Simulation summary

BaAl2SnS6 in C2/c by r²SCAN+rVV10 -> formation energy -1.29 eV per atom
SnCoDy in Pnma, No. 62 by DFT-r2SCAN -> volume 20.9 Å³ per atom [experimental value: volume = 20.26 Å³/atom (diffraction)]
VMnRh4Ga2 in P4/mmm by DFT-r2SCAN -> permittivity at 633 nm (ε1) 11, permittivity at 633 nm (ε2) 25
TiCu3Ba4O9 in Pm-3n, No. 223 by r²SCAN+U -> formation energy -2.33 eV per atom
InZn4La2Si3 in P-4m2, No. 115 by DFT-r2SCAN -> colour CIELAB (L*) 80, colour CIELAB (a*) 0.00, colour CIELAB (b*) 0.00, colour CIELAB (C*) 0.00
Ir2B3 in P63/mmc, No. 194 by DFT-r2SCAN -> nearest neighbours (B–B) 2.03 Å, nearest neighbours (Ir–B) 2.16 Å
C14H11BrO2S in P21, No. 4 by r²SCAN+rVV10 -> nearest neighbours (C–H) 1.08 Å, nearest neighbours (C–O) 1.24 Å, nearest neighbours (C–C) 1.35 Å, nearest neighbours (C–S) 1.70 Å, nearest neighbours (C–Br) 1.89 Å
C4H8B8N2 in C2/c by r²SCAN+rVV10 -> elastic constant (C44) 5.5 GPa, elastic constant (C55) 9.3 GPa, elastic constant (C66) 6.1 GPa, elastic constant (C15) 0.7 GPa, elastic constant (C25) -3.0 GPa, elastic constant (C35) 3.4 GPa
C10H8F3NO in P-1, No. 2 by r²SCAN + spin-orbit coupling -> r2SCAN gap with the coupling 3.27 eV
AuPdBa2 in Fm-3m, No. 225 by DFT-r2SCAN -> colour CIELAB (L*) 75, colour CIELAB (a*) 0.00, colour CIELAB (b*) -4, colour CIELAB (C*) 4
ScGe3 in Cmcm, No. 63 by DFT-r2SCAN -> shear modulus 61.2 GPa, Young's modulus 149 GPa, Poisson ratio 0.21, density 5.91 g/cm³, hydrostatic bulk modulus 86.1 GPa, universal anisotropy index 0.11
CaNiPd2Ga4 in R-3m by DFT-r2SCAN -> reflectance (450 nm) 46 %, reflectance (550 nm) 52 %, reflectance (633 nm) 53 %, reflectance (650 nm) 55 %
Li2Mg3Pt2Ga in P-4m2 by DFT-r2SCAN -> permittivity at 633 nm (ε1) -14, permittivity at 633 nm (ε2) 6.2
Ga2Zn2Mg2Sr in R-3m, No. 166 by DFT-r2SCAN -> absorption of a small sphere in water (400 to 700 nm) 11 μm²/μm³, absorption of a small sphere in water (700 to 1350 nm) 4.4 μm²/μm³
RuZrSc4 in P4/mmm, No. 123 by DFT-r2SCAN -> wavelength (dip in reflectance) 510 nm, reflectance (dip in reflectance) 43 %
HoCrTeO6 in P-31c by r²SCAN+U -> electron density of states mass 0.86 m_e, effective density of conduction states at 300 K 2e+19 per cm³, distance to the next conduction band of its spin 0.00 eV, hole mass 4.4 m_e, hole density of states mass 5.4 m_e, effective density of valence states at 300 K 3.2e+20 per cm³